Computed values

Task: estimate the LDA result for selenium (Se) (space group P3_121).
Answer: calculated bandgap 0.37 eV
As measured, it has a band gap of 1.8 eV (hexagonal selenium, quoted experimental value).

Q: What does r2SCAN give for InSbTeSe (space group Ima2) (lattice fixed to that of InGaTeSe)?
A: The D(E) averaged from about 0.2 eV below to about 0.2 eV above EF is 0.409 states/eV per atom.

Task: estimate the LDA result for In3Lu (space group Pm-3m).
Answer: cell volume per atom 22.1 Å3/atom
As measured, In3Lu (Pm-3m) has a volume of 23.59 Å³/atom (diffraction).

Task: estimate the PBE result for tetragonal silver gallium sulfide (-1% biaxial strain parallel to (001)).
Answer: mh* (harmonic average over directions) 0.390 m0, strain energy 0.945 meV atom⁻¹ and half-trace of the in-plane stress tensor (compression negative) -0.632 GPa

Q: What does SevenNet-l3i5 (machine-learned potential) give for Al6Nb3Hf3C10 (space group P-3m1)?
A: The E_f is -0.50 eV atom⁻¹.

Q: What does PBE give for NbGaPb2O6 (space group P4/mmm) (+0.5% biaxial strain parallel to (100))?
A: The mh* (harmonic average over directions) is 0.488 m0.

Task: estimate the r2SCAN result for a two-dimensional crystal of aluminum monosulfide (AlS) (lattice fixed to that of GaS).
Answer: mean NN distance 2.318 Å, vertical distance between the top and bottom atoms 4.645 Å and mean bond length between the Al site and its 4 nearest neighbours 2.384 Å

Task: estimate the LDA result for Hf2PbSnO6 (space group Amm2) (remark: without LO-TO splitting).
Answer: maximum zone-center phonon frequency (no LO-TO splitting) 774 cm^-1

Task: estimate the HSEsol result for lanthanum tantalate (LaTaO4) (space group P-4m2).
Answer: calculated bandgap 3.45 eV

Task: estimate the r2SCAN result for NaInSe (space group P4/mmm) (remark: doubtful: it includes the strain energy of another functional's geometry).
Answer: E_f -0.56 eV atom⁻¹

Task: estimate the PBEsol result for MgCe (space group Pm-3m).
Answer: cell volume per atom 26.5 Å3/atom
In the lab, it shows a volume of 29.61 Å³/atom (diffraction).

Task: estimate the PBEsol result for Ir3LaGeSi (space group P6/mmm) (-1.5% biaxial strain parallel to (0001)).
Answer: cell volume per atom 16.7 Å3/atom

Task: estimate the r2SCAN result for Ti3W3Sb2 (space group R32).
Answer: D(E) averaged from about 0.2 eV below to about 0.2 eV above EF 0.426 states/eV per atom

Task: estimate the GLLB-SC result for Si2GeO6 (space group C2).
Answer: electron effective mass 0.58 m0

Q: What does AM05 give for D022 niobium trialuminide (applied [110]–[001] shear of +2.25%)?
A: The D(E) averaged from about 0.2 eV below to about 0.2 eV above EF is 0.134 states/eV per atom, the strain energy is 2.808 meV atom⁻¹ and the shearing stress is 2.573 GPa.

Task: estimate the AM05 result for CuNiCo2 (space group R3m) (+0.8% biaxial strain parallel to (10-10)).
Answer: total magnetic moment per atom 0.91 μ_B/atom